Calculated properties

Compound, Space group, Case, Method, Remark, Result, expt.
tetragonal Sn₂LaKO₆, "P4/mmm, No. 123", -, PBEsol, doubtful, direction-averaged hole mass mh (harmonic mean) 1.991 m0, -
rhombohedral ordered Ge₀.₁₂₅Si₀.₈₇₅C, "R3m, No. 160", -, GFN1-xTB (tight binding), -, volume 11 Å3/atom, -
orthorhombic ordered GeS₀.₅Se₀.₅, "Pmn2₁, No. 31", +3% equibiaxial strain in (010), rev-vdW-DF2, -, CBM effective mass 0.27 m0, -
cubic TiHfLaNaO₆, "F4̄3m, No. 216", -, MACE-MPA-0 (machine-learned potential), -, volume 13 Å3/atom, -
MgGeZn2O4, Pm, -, MACE-MPA-0 (machine-learned potential), without LO-TO splitting, highest Γ-point phonon frequency 558 1/cm, -
Ta2NbN3, P-62m, -, PET-MAD-S 1.6 (machine-learned potential), -, volume 11 Å3/atom, -
PtPdAu6, P4/mmm, -2.4% biaxial strain in the (001) plane, PBE, -, lattice strain perpendicular to the (001) planes 4.207 %, -
trigonal ordered Mg₀.₂₅Zn₀.₇₅O, "P3m1, No. 156", -, PBE, -, a 3.293 Å; c 10.52 Å; crystal density 4.782 g/cm^3; mean nearest-neighbour distance 1.999 Å; shortest center-to-vertex distance in the Mg coordination polyhedron 1.985 Å; largest Mg–ligand distance in the first coordination shell 2.000 Å, -
tetragonal Al₄NiPd₂Co, "I4mm, No. 107", -, optB88-vdW, -, density of electronic states g(E) within roughly 0.2 eV on either side of the Fermi level 0.517 states/eV per atom; DOS spin polarization near EF -7.37 %; largest on-site spin moment 0.340 μ_B, -
rhombohedral GaInLu₃N₅, "R3m, No. 160", -, PBE, -, CBM effective mass 0.39 m0, -
tetragonal ordered Ba₀.₅Sr₀.₅ZrO₃, "P4/mmm, No. 123", -, PBEsol, -, a 4.162 Å; c 8.322 Å; crystal density 5.799 g/cm^3; mean nearest-neighbour distance 2.244 Å, -
cubic YBO₃, "Pm3̄m, No. 221", -, PBEsol, -, calculated bandgap 3.0 eV, -
In3GaN3As, Amm2, -, PBE, -, formation energy 0.1 eV atom⁻¹, -
trigonal ordered Cd₀.₅Hg₀.₅S₀.₅Te₀.₅, "P3m1, No. 156", -0.8% equibiaxial strain in (0001), PBEsol, without LO-TO splitting, highest Γ-point phonon frequency 258 1/cm, -
trigonal AgRbI₂, "P3̄m1, No. 164", -, r2SCAN, without LO-TO splitting, highest Γ-point phonon frequency 97 1/cm, -
orthorhombic ordered Hf₀.₇₅Ti₀.₂₅O₂, "Pmm2, No. 25", -, PBE, -, crystal density 8.920 g/cm^3; mean nearest-neighbour distance 1.997 Å; a 3.531 Å; cell length b 7.133 Å; c 5.258 Å; average of the 4 shortest interatomic distances from the Ti site 1.948 Å, -
tetragonal Zr₂TaBa₃O₉, "P4/mmm, No. 123", -, PBE, -, formation energy -3.1 eV atom⁻¹, -
trigonal ordered GaP₀.₅As₀.₅, "P3m1, No. 156", "ε = +1.6% along [0001], all other strain components zero", HSE06@PBE, -, calculated direct band gap 1.610 eV, "GaP0.5As0.5 (alloy, F-43m): smallest direct gap = 2.04 eV (polycrystal, 1e+17 carriers per cm³, 300 K, electroreflectance)"
cubic Laves phase Pd₂Sr, "Fd3̄m, No. 227", -, RPBE, -, lowest zone-centre optic mode frequency (negative when imaginary) 76.72 1/cm, -
NaAgO, F-43m, -, PBEsol, -, volume 15 Å3/atom, NaAgO (I-4m2): volume = 17.37 Å³/atom (diffraction)
tetragonal Ta₂ScK₂O₈, "P4/mmm, No. 123", -, PBE, -, density of electronic states g(E) within roughly 0.4 eV on either side of the Fermi level 0.351 states/eV per atom, -
TaW3N4, Amm2, +1% biaxial strain in the (001) plane, PBE, -, largest N–ligand distance in the first coordination shell 2.248 Å; lattice strain perpendicular to the (001) planes -0.672 %, -
orthorhombic ordered Cd₀.₂₅Mg₀.₇₅Se₀.₂₅Te₀.₇₅, "Pmm2, No. 25", -, PBEsol, -, crystal density 4.223 g/cm^3; mean nearest-neighbour distance 2.689 Å; a 4.488 Å; cell length b 8.995 Å; c 6.304 Å; average of the 4 shortest interatomic distances from the Mg site 2.747 Å, -
wurtzite CdS, -, -, B3LYP, -, calculated direct band gap 2.398 eV, "band gap = 2.42 eV (wurtzite, at Γ)"
BaBPF10, P-62m, -, PBE, -, formation energy -3.0 eV atom⁻¹, -
hexagonal GaPt₂, "P6̄2m, No. 189", -, rev-vdW-DF2, -, formation energy -0.4 eV atom⁻¹, -
TeSO6, R-3, at 4.5 GPa, TPSS, -, calculated bandgap 1.5 eV, -
NaTl-type CdLi, -, -, r2SCAN, without LO-TO splitting, highest Γ-point phonon frequency 330 1/cm, -
4H-SnS2, P63mc, +1.6% biaxial strain in the (0001) plane, LDA, doubtful, average high-frequency dielectric constant 8.552, "unstrained SnS2 (P-3m1): electronic permittivity = 5.7 (along c, infrared reflectivity)"
triclinic V₄BiLiO₁₂, "P1̄, No. 2", -, CHGNet 0.3.0+D3(BJ) (machine-learned potential), -, bulk modulus 65 GPa, -
tetragonal TiBaO₂S, "P4/mmm, No. 123", -, MACE-MPA-0 (machine-learned potential), without LO-TO splitting, highest Γ-point phonon frequency 350 1/cm, -
RbNaH2O2, Pm, -1% uniaxial strain along [001], GW (G0W0 from PBE), -, calculated bandgap 5.3 eV, -